Formula; Space group; Case; expt.; Method; Result
monoclinic GaInS₂Se; Cm; +2.25% (001) biaxial strain; -; r2SCAN+SOC; "energy relative to the unstrained cell 4.901 meV/atom; mean in-plane stress, positive in tension 1.344 GPa"
orthorhombic SO₂ (sulfur dioxide); Aea2; -; volume 18.45 Å³/atom (143 K, diffraction); PBEsol+D3(BJ); volume 16.9 Å³ per atom